Calculated properties

Mo3 S4 Se2 in Cmcm, #63
functional: r2SCAN meta-GGA
volume: 20.0 Å3/atom

B2 Cs1 O6 Ta1 in I41/amd, #141
functional: r2SCAN meta-GGA
volume: 15.6 Å3/atom
experiment: B2 Cs1 O6 Ta1 (Pmn21): volume 14.41 Å³/atom (diffraction)

Eu1 F2 in P4/nmm, #129
functional: r2SCAN+U, with Eu²⁺ and U = 5 eV
lowest-lying empty 4f level position calculated with r2SCAN + Hubbard U: 15.1 eV
uppermost filled 4f level position calculated with r2SCAN + Hubbard U: 4.3 eV

Cu1 Se2 Y1 in P2/m, #10
functional: HSE06 hybrid DFT
net magnetization: 0.00 Bohr magnetons per atom

Ca2 Cl1 Fe1 Sr1 Te4 in I4/mcm, #140
functional: DFT (PBE)
net magnetization: 0.00 Bohr magnetons per atom

Cu1 In1 Mn1 Se3 in Cm, #8
functional: r2SCAN meta-GGA
formation energy from the elements: -0.67 eV atom⁻¹

C1 Cd1 N2 in R-3m, #166
functional: r2SCANh
net magnetization: 0.00 Bohr magnetons per atom

Br5 Cs1 Pb2 in P4/mbm, #127
functional: r2SCAN+rVV10
formation energy from the elements: -1.33 eV atom⁻¹